crystal & space group & system & method & remark & volume per atom [Å³/atom] & experimental value \\
\hline
tungsten & - & - & r2SCAN meta-GGA & - & 15.7 & volume 15.85 Å³/atom (diffraction) \\
TaNSe & P21/c & -1.6% uniaxial strain along [010] & PET-MAD-S 1.6 (machine-learned potential) & - & 14.7 & - \\
tetragonal Al$_{6}$MoTi & P4/mmm & -1% axial strain in the [001] direction & EAM (force field) & doubtful: it relaxed to a cell whose proportions differ from the given one's by over 8% & 17.0 & - \\
trigonal CdGe$_{2}$Cl$_{6}$ & P-3m1 & - & rev-vdW-DF2 & - & 25.4 & - \\
orthorhombic ScSbS$_{3}$ & Immm & at a pressure of 4 GPa & PET-OMAD-S (machine-learned potential) & - & 19.5 & - \\
zincblende beryllium sulfide & F-43m & +0.75% axial strain in the [001] direction & r2SCAN meta-GGA & - & 14.5 & - \\
monoclinic Ga$_{2}$PAs & Cm & - & GFN1-xTB (tight binding) & - & 23.2 & - \\
PdPt3 & Pm-3m & - & RPBE & - & 15.8 & - \\